| formula | space group | case | theory | remark | result | lab value |
|---|---|---|---|---|---|---|
| Cr2AlInSe6 | Cm | spins alternating (001) planes | rev-vdW-DF2 | - | magnetic moment 0.00 μ_B/atom | - |
| trigonal LuO6SbZr | P312 | - | r2SCAN | - | electron band mass 0.48 m0 | - |
| monoclinic C10H10Br2O2 | Cc | under 2 GPa pressure | rVV10 | - | hole effective mass mh* harmonically averaged over directions 2.102 m0 | - |
| monoclinic Cl4CrI2V | C2/m | - | HSE06 | not the ground state | magnetic moment 0.62 μ_B/atom | - |
| orthorhombic Al2EuPt | Cmcm | - | MACE-MPA-0 (machine-learned potential) | - | ΔEf -0.88 eV atom⁻¹ | - |
| TiVPt2Se8 | P2/m | on the lattice of ZrVPt2Se8 | HSE06 | - | magnetic moment 0.10 μ_B/atom | - |
| K4Ta3NbO12 | Im-3m | - | SevenNet-0 (machine-learned potential) | - | mean atomic volume 13.2 A^3/atom | - |
| ReO3-type titanous fluoride | - | - | PBEsol | - | Debye characteristic temperature from elastic data 544.0 K | - |
| monoclinic CaO6Rh2Sr | C2/m | - | r2SCAN | - | magnetic moment 0.20 μ_B/atom | - |
| monoclinic AuNiPd4Sn4 | Pm | - | r2SCAN | - | ΔEf -0.33 eV atom⁻¹ | - |
| Ir7Hg | Fm-3m | -1% biaxial strain in the (111) plane | MS2 | - | mean atomic volume 14.4 A^3/atom | - |
| orthorhombic BIn3P4 | Imm2 | biaxial ε∥ = +2.4%, (001) plane | GFN1-xTB (tight binding) | - | elastic strain energy 4.076 meV per atom; average in-plane stress (tensile positive) 1.273 GPa | - |
| trigonal Pb2SSn4Te5 | P3m1 | under uniaxial strain of +3% in the [11-20] direction | HSE06 | - | calculated minimum direct band gap 0.565 eV | - |
| orthorhombic F14In2SbSc3 | Imm2 | under 20 GPa pressure | sX-LDA | - | calculated Eg 3.75 eV | - |
| monoclinic C28H16S2 | P21/c | under 4.5 GPa pressure | r2SCAN+D3(BJ) | - | mean atomic volume 8.3 A^3/atom | C28H16S2 (P21/c) at ambient pressure: volume = 10.14 Å³/atom (113 K, diffraction) |
| rhombohedral In3S6Sc | R-3 | - | PBEsol | - | total energy with respect to the R3-ordered phase -10.13 meV per atom | - |